HSE06 hybrid DFT predicts that the scandium zirconium oxide Sc2ZrO in No. 65 has a volume of 17.7 Å³ per atom.
PET-OMat-S (machine-learned potential) gives the lanthanum palladium silicide LaPdSi in No. 194 a volume of 22.6 Å³ per atom.
r2SCAN meta-GGA predicts that strontium disilicide (SrSi2) in No. 164 has a volume of 23.5 Å³ per atom. Experimentally, SrSi2 (P4332) has a volume of 23.04 Å³/atom (diffraction).
DFT (PBEsol) gives the ytterbium magnesium germanide YbMgGe in No. 62 a volume of 21.8 Å³ per atom.
DFT (PBEsol) predicts that the rubidium lithium copper arsenide RbLiCuAs in No. 11 has a volume of 25.1 Å³ per atom.
r²SCAN+D3(BJ) gives Br2 Cl1 Lu1 in No. 12 a volume of 32.0 Å³ per atom.
r2SCAN meta-GGA predicts that the Ru-Co-Ni compound RuCo3Ni3 in No. 160 (remark: doubtful) has a volume of 11.3 Å³ per atom.
r2SCAN meta-GGA predicts that the Ru-Rh-Pt compound Ru4RhPt3 in No. 99 has a volume of 14.2 Å³ per atom.
r2SCAN meta-GGA predicts that cadmium telluride (CdTe) in No. 62 has a volume of 34.9 Å³ per atom. When CdTe (F-43m) is measured, the volume is 34.01 Å³/atom (diffraction).
DFT (PBEsol) gives the Zn-Sn compound ZnSn4 in No. 68 a volume of 24.7 Å³ per atom.
HISS predicts that Sc3NiZn2 in P2/m has a volume of 17.7 Å³ per atom.
DFT (PBEsol) predicts that Fe1 P1 Se1 in No. 14 has a volume of 14.0 Å³ per atom.
PET-OMat-S (machine-learned potential) gives the titanium vanadium oxide TiVO4 in No. 12 a volume of 12.2 Å³ per atom.
SevenNet-l3i5 (machine-learned potential) gives Ti5PdSb2 in I4/mcm a volume of 18.2 Å³ per atom.
r2SCAN meta-GGA predicts that the tantalum tungsten arsenide TaW7As8 in No. 8 has a volume of 16.6 Å³ per atom.
MS2 predicts that CsCl-type cesium auride in No. 221 has a volume of 38.7 Å³ per atom. Experimentally, it has a volume of 38.60 Å³/atom (293 K, diffraction).
PET-OMat-S (machine-learned potential) predicts that Pt5 Sb1 Si1 in No. 123 has a volume of 16.5 Å³ per atom.
DFT (PBEsol) predicts that Al1 As1 Ga2 Te3 in No. 8 has a volume of 28.1 Å³ per atom.
MS-PBEl gives alpha-manganese monosulfide in No. 225 a volume of 18.0 Å³ per atom. When MnS (Fm-3m) is measured, the volume is 17.82 Å³/atom (diffraction).
EAM (force field) gives Fe3Co6NiPd5 in Cm a volume of 12.6 Å³ per atom.
DFT (PBEsol) gives the Ag-Rh-Co-Al compound Ag3Rh3Co6Al4 in No. 8 a volume of 13.0 Å³ per atom.
DFT (PBEsol) predicts that Ir1 K1 Se1 Te1 in No. 12 has a volume of 25.0 Å³ per atom.
DFT (PBEsol) gives Ge2Sb2SeTe4 in Cm a volume of 29.0 Å³ per atom.
r2SCAN meta-GGA gives the Ir-Rh compound Ir7Rh2 in No. 162 a volume of 14.1 Å³ per atom.